crystal & space group & system & method & remark & result & expt. \\
\hline
cubic GaZnRhMg & No. 216 & - & GGA-PBEsol & - & volume 15 Å^3/atom & - \\
triclinic C$_{2}$ClNO & No. 2 & at 3 GPa & r2SCAN+D3(BJ) & - & volume 14 Å^3/atom & - \\
tetragonal Ru$_{2}$CaGeAs & No. 107 & -0.5% biaxial strain in the (100) plane & r²SCAN & - & average DOS within approximately ±0.2 eV of the Fermi level 0.505 states/eV per atom; strain energy 0.579 meV atom⁻¹; average in-plane stress (tensile positive) -1.052 GPa & - \\
hexagonal RuWVC & No. 187 & - & SevenNet-l3i5 (machine-learned potential) & - & bulk modulus B$_{0}$ 277 GPa & - \\
orthorhombic InTl$_{3}$La$_{6}$ & No. 25 & - & GGA-PBEsol & - & volume 31 Å^3/atom & - \\
PtAu5 & Cmmm & -1.2% biaxial strain in the (100) plane & SevenNet-l3i5 (machine-learned potential) & - & strain energy 1.338 meV atom⁻¹; average in-plane stress (tensile positive) -1.099 GPa & - \\
AgTi4 & I4/mmm & - & PET-OMat-S (machine-learned potential) & - & bulk modulus B$_{0}$ 98 GPa & - \\
rhombohedral PbFrF$_{3}$ & No. 161 & - & B3LYP+SOC & - & modulus of rigidity (Hill average) 5.67 GPa; Young's modulus (Voigt–Reuss–Hill average) 15.59 GPa; second-order elastic constant C$_{11}$ 28.93 GPa; second-order elastic constant C$_{12}$ 18.08 GPa; second-order elastic constant C$_{13}$ 14.88 GPa; second-order elastic constant C$_{33}$ 34.66 GPa & - \\
Ta3Rh5 & Cmmm & -1.6% biaxial strain in the (001) plane & MACE-MPA-0 (machine-learned potential) & - & volume 15 Å^3/atom & - \\
rhombohedral Ga$_{4}$ZnMgO$_{8}$ & No. 160 & - & PET-MAD-S 1.6 (machine-learned potential) & - & second-order elastic constant C$_{44}$ 74.89 GPa; Poisson's ratio from the Hill-averaged bulk and shear moduli 0.297; longitudinal wave speed c$_{L}$ in a polycrystal 7.238 km/s; polycrystalline shear wave velocity 3.888 km/s; Debye temperature from elastic constants 595.2 K & - \\
monoclinic Ge$_{3}$CO$_{8}$ & No. 5 & - & SevenNet-0 (machine-learned potential) & - & lowest Γ-point phonon frequency excluding acoustic modes (imaginary reported as negative) 43.55 cm-1 & - \\
rhombohedral ZrHf$_{3}$N$_{3}$ & No. 160 & - & r2SCAN+D3(BJ)-ATM & - & average DOS within approximately ±0.2 eV of the Fermi level 0.574 states/eV per atom & - \\
trigonal PtZrHfSe$_{6}$ & No. 156 & -1% biaxial strain in the (0001) plane & rev-vdW-DF2 & doubtful: the gap is so narrow that the bands may be crossed or inverted & computed lowest direct band-gap energy E$_{dir}$ 0.939 eV & - \\
β-Mg$_{2}$Si & - & +3% biaxial strain in the (110) plane, other dimensions held & r²SCAN & - & strain energy 16.75 meV atom⁻¹; average in-plane stress (tensile positive) 3.954 GPa & - \\
monoclinic Au$_{2}$SrBa$_{4}$S$_{7}$O & No. 8 & +3% biaxial strain in the (100) plane, other dimensions held & HSE & - & computed lowest direct band-gap energy E$_{dir}$ 1.191 eV & - \\
tetragonal Cu$_{2}$AuPd$_{5}$ & No. 139 & - & GGA-PBEsol & - & second-order elastic constant C$_{33}$ 231.0 GPa; second-order elastic constant C$_{44}$ 83.50 GPa; Poisson's ratio from the Hill-averaged bulk and shear moduli 0.370; longitudinal wave speed c$_{L}$ in a polycrystal 4.577 km/s; polycrystalline shear wave velocity 2.078 km/s; Debye temperature from elastic constants 288.5 K & - \\
BaCdAl2Si & Imm2 & - & GGA-PBEsol & without LO-TO splitting & highest Γ-point phonon frequency 360 cm-1 & - \\
Cu3O & P-31m & - & r²SCAN & - & volumetric mass density 8.008 g/cc; mean distance to the closest neighbouring atom 2.057 Å; unit-cell edge length a 4.729 Å; unit cell dimension c 4.424 Å; average nearest-neighbor distance around Cu (CN = 2) 2.057 Å & - \\
orthorhombic PtNa$_{2}$Se$_{2}$ & No. 36 & +2.4% uniaxial strain along [010], other dimensions held & MN12-SX & - & computed lowest direct band-gap energy E$_{dir}$ 2.542 eV & - \\
monoclinic Bi$_{2}$Sr$_{2}$O$_{2}$Se$_{3}$ & No. 12 & - & DFT-LDA & - & volume 24 Å^3/atom & Bi2Sr2O2Se3 (P21/c): volume = 24.33 Å³/atom (295 K, diffraction) \\
hexagonal Ga$_{2}$PdPtTi$_{2}$ & No. 187 & - & r²SCAN & without LO-TO splitting & highest Γ-point phonon frequency 293 cm-1 & - \\
tetragonal AuRhMg$_{4}$ & No. 123 & - & r²SCAN & - & formation energy per atom -0.4 eV atom⁻¹ & - \\
tetragonal Bi$_{5}$In$_{2}$Ga$_{3}$ & No. 119 & +2.4% biaxial strain in the (100) plane & GGA-PBEsol & - & average DOS within approximately ±0.2 eV of the Fermi level 0.143 states/eV per atom; strain energy 7.795 meV atom⁻¹; average in-plane stress (tensile positive) 1.474 GPa & - \\
AlInWO6 & P312 & +2% biaxial strain in the (10-10) plane & r²SCAN & - & lowest Γ-point phonon frequency excluding acoustic modes (imaginary reported as negative) 115.2 cm-1; orientationally averaged electronic relative permittivity ε$_{r}$,∞ 5.309; directionally averaged long-wavelength refractive index 2.304 & - \\
tetragonal Hf$_{2}$Ge & No. 140 & - & r2SCAN+rVV10 & - & volume 19 Å^3/atom & - \\
monoclinic ZnCaSi & No. 12 & - & HSE & - & volume 20 Å^3/atom & - \\
LiMgVO4 & Cmcm & - & r²SCAN & - & isotropic average of the lattice thermal conductivity tensor at room temperature 8.730 W m-1 K-1; directionally averaged lattice thermal conductivity at room temperature without isotope scattering 8.784 W m-1 K-1 & - \\
tetragonal CaSr$_{2}$BN$_{3}$ & No. 123 & - & GGA-PBEsol & - & formation energy per atom -1.1 eV atom⁻¹ & - \\
tetragonal SnMnSr$_{2}$O$_{6}$ & No. 87 & +2.4% biaxial strain in the (001) plane, other dimensions held & HSE & - & net spin moment 0.3 μB per atom & - \\
trigonal Zn$_{2}$LaCaAs$_{2}$ & No. 164 & - & PET-OMat-S (machine-learned potential) & - & lowest Γ-point phonon frequency excluding acoustic modes (imaginary reported as negative) 89.57 cm-1 & - \\
Mo & - & +0.8% biaxial strain in the (111) plane & revTPSS & - & volume 16 Å^3/atom & unstrained Mo (Im-3m): volume = 15.59 Å³/atom (diffraction) \\
cubic RhMnTiGe & No. 216 & +0.8% biaxial strain in the (001) plane & HISS & - & volume 13 Å^3/atom & - \\